Comparing methods with experiment: volume

PbCuVO4(OH) (Pnma). Calculations give 11.96 Å³/atom with r2SCAN+U and 11.94 Å³/atom with DFT-r2SCAN. In the lab it is 12.01 Å³/atom (diffraction).

Rb3Tm2Cu4Br13 (Pn-3). Calculations give 29.34 Å³/atom with r2SCAN+rVV10. In the lab it is 30.37 Å³/atom (diffraction).

NdBi (Fm-3m). Calculations give 33.86 Å³/atom with r2SCAN+rVV10 and 34.42 Å³/atom with DFT-r2SCAN. In the lab it is 33.14 Å³/atom (diffraction).

KNdW2O8 (C2/m). Calculations give 13.99 Å³/atom with DFT-HSE06 and 13.96 Å³/atom with DFT-r2SCAN. Experiment gives 13.91 Å³/atom (diffraction).

cubic SrSi2. Calculations give 23.3 Å³/atom with DFT-r2SCAN, 22.84 Å³/atom with DFT-PBEsol, 23.58 Å³/atom with SevenNet-0 (machine-learned potential), 23.14 Å³/atom with revTPSS and 23.39 Å³/atom with DFT-PBE. Experiment gives 23.04 Å³/atom (diffraction).

Nd4MnOSe6 (P63mc). Calculations give 23.66 Å³/atom with DFT-r2SCAN. Measurements give 22.90 Å³/atom (diffraction).

monoclinic Na3Sc2(PO4)3 (Cc). Calculations give 12.76 Å³/atom with DFT-HSE06 and 13.07 Å³/atom with DFT-r2SCAN. In the lab it is 13.03 Å³/atom (diffraction).

Zn3(BO3)(PO4) (P-6). Calculations give 11.12 Å³/atom with DFT-r2SCAN. In the lab it is 11.26 Å³/atom (294 K, diffraction).